## HfTi3P4 in P3m1
r2SCAN results
V/N: 16 Å3/atom

## OsGe in Pnma
r2SCAN results
V/N: 15 Å3/atom

## CaSnTe2 in C2/c
r2SCAN+rVV10 results
V/N: 32 Å3/atom

## Cs4BeSb2 in R-3m
r2SCAN+rVV10 results
V/N: 49 Å3/atom

## chromium vanadate (CrVO4) in P2/c
r2SCAN+U results
V/N: 10 Å3/atom
experimental value: CrVO4 (Cmcm): volume 11.38 Å³/atom (diffraction)

## La8Mg2P3S6 in R-3m
PBEsol results
V/N: 24 Å3/atom

## Mg2AlF7 in C2/m
r2SCAN results
V/N: 12 Å3/atom

## Cs4Cu6O5 in P-62c
r2SCAN+U results
V/N: 22 Å3/atom

## CuBe2Al4 in Cmcm
r2SCAN results
V/N: 13 Å3/atom

## Rb4Ga4Ge19 in P-43n
r2SCAN results
V/N: 23 Å3/atom

## Nb2Fe4ZnSn in R-3m
r2SCAN results
V/N: 14 Å3/atom

## LiLa2VO6 in P-1
r2SCAN results
V/N: 14 Å3/atom